Calculated properties

HSE06+BSE predicts that TeP2O6F2 (space group P-3) ((0001) plane strained biaxially by +1%) has a binding energy of the lowest direct exciton of 0.855 eV, an energy of the lowest bright exciton of 4.195 eV and a refractive index at 589 nm with excitons of 1.914. G0W0+BSE gives boron nitride (space group Fmm2) (pressure: 1 GPa) a binding energy of the lowest direct exciton of 0.709 eV, an energy of the lowest bright exciton of 5.861 eV and a refractive index at 589 nm with excitons of 2.114. In the lab, BN (cubic, F-43m) at ambient pressure shows a refractive index of 2.12. In the lab, BN (hBN, P63/mmc) at ambient pressure shows an exciton binding energy of 149 meV (single crystal, optical absorption and cathodoluminescence). G0W0+BSE gives H (space group Pa-3) (at 1 GPa) a binding energy of the lowest direct exciton of 2.867 eV, an energy of the lowest bright exciton of 12.49 eV and a refractive index at 589 nm with excitons of 1.340. Experimentally, H2 (P63/mmc) at ambient pressure has a refractive index of 1.13 (at 514 nm, 4.4 K). HSE06+BSE gives Sc2YAlO6 (space group R-3) a binding energy of the lowest direct exciton of 0.913 eV, an energy of the lowest bright exciton of 5.409 eV and a refractive index at 589 nm with excitons of 2.086. G0W0+BSE predicts that GaNbO4 (space group I-4) (-1% uniaxial strain along [110]) has a binding energy of the lowest direct exciton of 2.546 eV, an energy of the lowest bright exciton of 5.260 eV and a refractive index at 589 nm with excitons of 1.635. HSE06+BSE predicts that copper aluminum selenide (space group P42/m) has a binding energy of the lowest direct exciton of 0.534 eV, an energy of the lowest bright exciton of 3.582 eV and a refractive index at 589 nm with excitons of 2.449. In the lab, CuAlSe2 (chalcopyrite, I-42d) shows a refractive index of 2.6. In the lab, CuAlSe2 (phase not stated) shows an exciton binding energy of 24 meV (single crystal, 10 K, A (Γ4) exciton, exciton reflectivity). HSE06+BSE gives BTe (space group Fmm2) a binding energy of the lowest direct exciton of 0.189 eV and a refractive index at 589 nm with excitons of 3.262. HSE06+BSE predicts that CsO4I (space group I41/amd) has a binding energy of the lowest direct exciton of 3.244 eV and an energy of the lowest bright exciton of 2.837 eV. HSE06+BSE predicts that magnesium selenate (space group Cmcm) has a binding energy of the lowest direct exciton of 1.774 eV and a refractive index at 589 nm with excitons of 1.734. HSE06+BSE gives silicon(IV) oxide (space group Ibam) ((010) plane strained biaxially by -2.4%) a binding energy of the lowest direct exciton of 1.084 eV and a refractive index at 589 nm with excitons of 1.608. In the lab, unstrained SiO2 (quartz, P3121) shows a refractive index of 1.54 (natural). In the lab, unstrained SiO2 (α-quartz, P3121) shows an exciton binding energy of 0.6 eV (single crystal, approximate, absorption edge minus first exciton peak). HSE06+BSE predicts that bromine(III) fluoride (space group Cmc21) has a binding energy of the lowest direct exciton of 2.450 eV and an energy of the lowest bright exciton of 3.142 eV. G0W0+BSE predicts that RbCdPO4 (space group I-4) has a binding energy of the lowest direct exciton of 1.254 eV, an energy of the lowest bright exciton of 5.281 eV and a refractive index at 589 nm with excitons of 1.558. G0W0+BSE predicts that CaN2Cl2 (space group C2/m) (+0.8% biaxial strain in the (001) plane) (remark: doubtful: the result may have an error that comes from the set-up or the analysis) has a binding energy of the lowest direct exciton of 3.858 eV. HSE06+BSE predicts that Rb2LiLuF6 (space group Fm-3m) (remark: doubtful) has a binding energy of the lowest direct exciton of 3.869 eV, an energy of the lowest bright exciton of 5.535 eV and a refractive index at 589 nm with excitons of 1.527. HSE06+BSE predicts that magnesium carbodiimide (space group P63/mmc) has a binding energy of the lowest direct exciton of 1.195 eV and a refractive index at 589 nm with excitons of 1.890. HSE06+BSE gives barium fluosilicate (space group R-3) a binding energy of the lowest direct exciton of 1.782 eV and a refractive index at 589 nm with excitons of 1.511.